Calculations on HfTiO4 (P21) with DFT-PBE yield a calculated bandgap of 2.53 eV. As measured, HfTiO4 (orthorhombic, Pbcn) has an optical gap of 3.42 eV (film, annealed, indirect allowed transition, XPS Hf:Ti 0.38:0.62, optical absorption).

Calculations on the (11-20) surface of In2PSb (R3m) (6.6 Å film) with PET-MAD-S 1.6 (machine-learned potential) yield a specific surface energy of 0.54 J m-2.

Calculations on a sheet of Ga2SeS (P63mc) (2 layers) with LDA+SOC (remark: doubtful) yield an IP of 5.65 eV.

Calculations on the (100) surface plane of VO2(R) (6.8 Å film) with DFT (LDA) yield a specific surface energy of 1.01 J m-2.

Calculations on CoIr2Al3 (P-3m1) with SCAN (remark: doubtful: it includes the strain energy of another functional's geometry) yield an E_mix (ref. CoAl and IrAl, both Pm-3m) of -16.56 meV per atom.

Calculations on a freestanding sheet of ZrNBr (Pmmn) (1 layer) with HSE06@PBE yield a calculated Eg^dir of 3.143 eV.

With DFT-PBEsol, we obtain for Mg4ZnO5 (C2/m) a ΔHf of -2.49 eV per atom.

Calculations on the (010) surface plane of MgZn3O4 (Amm2) (7.8 Å film) with PBE+D3(BJ) (remark: doubtful: the gap is so narrow that the bands may be crossed or inverted) yield a calculated Eg^dir of 0.087 eV. When Mg0.25Zn0.75O (alloy, wurtzite, P63mc) is measured, the band gap is 3.8 eV (film, 300 K, optical absorption).

Calculations on the (0001) surface plane of alpha-quartz GeO2 (P3221) (5.7 Å film) with HSEsol yield an electron affinity of 5.55 eV.

Calculations on a neutral N vacancy (next to 3 Ge and 1 Si) in SnGe4SiN8 (C2/m) (28-atom cell) with DFT (r2SCAN) yield an average displacement of first-nearest-neighbor atoms away from the defect site of 0.039 angstrom and a maximum host-atom displacement of 0.246 angstrom.

Calculations on the (001) surface of C49 TiSi2 (Cmcm) (3.6 Å film) with DFT-PBE yield a work function Φ of 4.39 eV. In the lab, TiSi2 (Fddd) shows a work function of 4 eV.

With DFT (r2SCAN), we obtain for the (001) surface plane of zeta-Fe2N-type W2C (10.4 Å film) a N(E) within ~0.2 eV of EF of 0.583 states/eV per atom.

Calculations on the (001) surface plane of PdNiSi2 (P21/m) (17.8 Å film) with DFT (r2SCAN) yield a work function Φ of 4.68 eV.

Calculations on a Si atom occupying a P lattice site in skutterudite CeOs4P12 (1 in 24) with DFT-PBE yield a calculated gap between the highest occupied and lowest unoccupied levels of 0.000 eV.

With DFT-PBEsol, we obtain for the (010) surface plane of ScIn2Cu3O6 (C2/m) (9.8 Å film) a specific surface energy of 0.95 J m-2.

With RPBE, we obtain for Cs6TeSF2 (Fm-3m) a V/N of 41.9 Å3/atom.

With r2SCAN+D3(BJ), we obtain for a freestanding sheet of SnPt2S6 (C2/m) (2 layers) an electron affinity of 4.83 eV.

With PET-MAD-S 1.6 (machine-learned potential), we obtain for PtGe4 (P4/nbm) a lowest q = 0 optical phonon frequency ν_opt (minus sign if imaginary) of 17.10 1/cm.

With PET-OMat-S (machine-learned potential), we obtain for SnSi5 (Imm2) a bulk modulus B0 of 75 GPa.

With PET-OMat-S (machine-learned potential), we obtain for In2GaAlAs4 (Pmm2) a V/N of 26.5 Å3/atom.

Calculations on a Cd atom occupying a Sn lattice site (site 1 of 2) in AgCu5Sn2 (Pmm2) (12.5% Cd) with DFT-PBEsol yield a N(E) within ~0.4 eV of EF of 0.274 states/eV per atom.

Calculations on an In atom occupying a Pd lattice site in kotulskite (PdTe) (P63/mmc) (1 in 16) with WC yield a N(E) within ~0.4 eV of EF of 0.520 states/eV per atom.

Calculations on a freestanding sheet of Sb2S3 (C2/m) (2 layers) with SevenNet-0+D3(BJ) (machine-learned potential) yield an energy of cleavage of 0.38 J m-2.

With optB88-vdW, we obtain for the (100) surface plane of ZrS2 (Pca21) (12.8 Å film) an IP of 4.56 eV. When ZrS2 (P-3m1) is measured, the ionisation energy is 6.9 eV (single crystal, (001) face, photoemission threshold).

Calculations on the (0001) surface plane of hcp Fe (7.7 Å film) with rSCAN (remark: doubtful) yield a N(E) within ~0.2 eV of EF of 1.595 states/eV per atom.

Calculations on the (11-20) surface plane of Cu2InGaO4 (P-3m1) (7.8 Å film) with DFT (LDA) yield an electron affinity of 4.79 eV.

With DFT-PBEsol, we obtain for LaY3O6 (P3m1) a ΔHf of -3.55 eV per atom.

Calculations on HfZrS4 (P2/m) with vdW-DF-cx yield a hole effective mass mh* harmonically averaged over directions of 0.624 m₀.

Calculations on the (010) surface of Cs2O6BrCl (Cm) (9.6 Å film) with PBE+D4 yield a calculated bandgap of 4.19 eV.

Calculations on BiSb3S2Te4 (Cm) with DFT-PBE yield a V/N of 32.2 Å3/atom.

With PBE+D3(BJ), we obtain for Br substituting for Se (next to 3 W) in WMoSe2Te2 (P3m1) (1 in 8) a substitution energy of 1.10 eV.

With DFT-PBEsol, we obtain for the (010) surface plane of TiTa2NbO8 (Imm2) (6.9 Å film) a mean nearest-neighbour distance of 1.924 angstrom, a slab thickness between the outermost nuclei of 6.391 angstrom and a shortest interatomic contact of 1.857 angstrom.